In the lab, BaZn2As2 (I4/mmm) shows a band gap of 0.23 eV (tetragonal ThCr2Si2-type (beta), ceramic, four-probe dc conductivity). When β-BaZn₂As₂ in I4/mmm, tetragonal is calculated with r²SCAN (remark: doubtful: the gap is so narrow that the bands may be crossed or inverted), the calculated band gap is 0.04 eV. When hexagonal CaMg₆La in P6̄m2, hexagonal is calculated with WC, the DOS within ~0.2 eV of E_F is 0.883 states/eV per atom. We ran r2SCAN+SOC on trigonal HfNbGaC in P3̄m1, trigonal and found that its DOS within ~0.2 eV of E_F is 0.288 states/eV per atom. When trigonal Pt₃Si₂ in P3̄m1, trigonal is calculated with PET-OMAD-S (machine-learned potential) (remark: without LO-TO splitting), the maximum zone-center phonon frequency (no LO-TO splitting) is 339 cm^-1. We ran r²SCAN on tetragonal CdVPd₂ in P4/mmm, tetragonal and found that its mean atomic volume is 15.4 Å³ per atom. We ran GGA-PBEsol on orthorhombic ordered AlAs₀.₈Sb₀.₂ in Imm2, orthorhombic and found that its hole eff. mass (directional harmonic avg.) is 0.336 m0, its Hill shear modulus is 36.97 GPa, its polycrystalline Young's modulus (Hill) is 93.80 GPa, its Voigt-Reuss-Hill Poisson ratio ν_VRH is 0.269 and its Vickers hardness (empirical model) is 5.582 GPa. We ran MACE-MPA-0 (machine-learned potential) on tetragonal CuGa₂S₄ in I4̄, tetragonal and found that its E_f is -0.52 eV/atom. We ran AM05 on tetragonal Fe₃Co₄Ge in P4/mmm, tetragonal (at 8 GPa) and found that its net magnetization is 1.73 μB/atom. When tetragonal CaSiAs₂ in I4̄2d, tetragonal is calculated with TM, the mean atomic volume is 23.2 Å³ per atom. We ran optPBE-vdW on monoclinic Ba₄Tl₃InAs₄ in Cm, monoclinic and found that its mean atomic volume is 35.1 Å³ per atom. When monoclinic ordered In₀.₅Ga₀.₅S₀.₅Se₀.₅ in Cm, monoclinic (-0.75% biaxial strain in the (001) plane) is calculated with rev-vdW-DF2, the E_strain is 0.514 meV/atom and the half-trace of the in-plane stress tensor (compression negative) is -0.506 GPa. When rhombohedral Ba₂AuN in R3̄m, rhombohedral (on the lattice of Sr2AuN) is calculated with HSE, the mean distance to the closest neighbouring atom is 2.810 Å and the mean distance between the barium site and the 3 closest atoms is 2.669 Å. We ran WC on Ca4TeSeF4 in Cmmm (remark: doubtful) and found that its conduction-band effective mass is 1.36 m0. We ran HSE on orthorhombic ScMoN₃ in Ama2, orthorhombic (+4.5% biaxial strain in the (100) plane, other dimensions held) and found that its calculated minimum direct band gap is 2.355 eV, its E_strain is 41.57 meV/atom and its half-trace of the in-plane stress tensor (compression negative) is 9.887 GPa. When hexagonal TaNiP in P6̄m2, hexagonal (on the lattice of HfNiP) is calculated with r²SCAN (remark: doubtful), the ħω_p,ab is 1.629 eV. We ran HSE on rhombohedral Mo₂VC₂ in R3̄m, rhombohedral and found that its DOS within ~0.2 eV of E_F is 0.381 states/eV per atom. We ran r²SCAN on tetragonal ordered Ge₀.₅Sn₀.₅Pb₂C₂ in I4̄, tetragonal and found that its highest zone-center phonon frequency of the computed cell is 550.1 cm^-1. When GeSe2 in P63mc is calculated with vdW-DF-cx (remark: without LO-TO splitting), the maximum zone-center phonon frequency (no LO-TO splitting) is 274 cm^-1. We ran HSE on K2GaCoO4 in Pm (on the lattice of K2AuCoO4) and found that its net magnetization is 0.00 μB/atom. We ran MACE-MPA-0 (machine-learned potential) on Cu3ZnO4 in P-43m and found that its incompressibility is 126 GPa. Experiment gives unstrained CaSO4 (Cmcm) a thermal conductivity of 5.2 W/(m K) (273 K). We ran PET-OMat-S (machine-learned potential) on insoluble anhydrite (calcium sulfate) (-1.6% uniaxial strain along [100]) and found that its κ_l,avg (300 K) is 4.825 W/(m·K) and its orientation-averaged phonon thermal conductivity at 300 K for isotopically pure material is 4.858 W/(m·K). Measurements on CoSi (cubic, P213) find a density of 6.65 g/cm³. We ran GGA-PBEsol on CsCl-type cobalt monosilicide in Pm3̄m, cubic and found that its unit cell dimension a is 2.753 Å, its density is 6.922 g/cm³, its mean distance to the closest neighbouring atom is 2.385 Å, its shortest bond length from Si to its first coordination sphere is 2.385 Å and its longest Si bond length in the first coordination shell is 2.385 Å. When monoclinic CuInZrSe₃ in P2₁/m, monoclinic is calculated with r2SCAN+rVV10 (remark: doubtful: the gap is so narrow that the bands may be inverted), the conduction-band effective mass is 0.73 m0. When ScSH in P-6m2 is calculated with PET-OMat-S (machine-learned potential), the E_f is -1.38 eV/atom.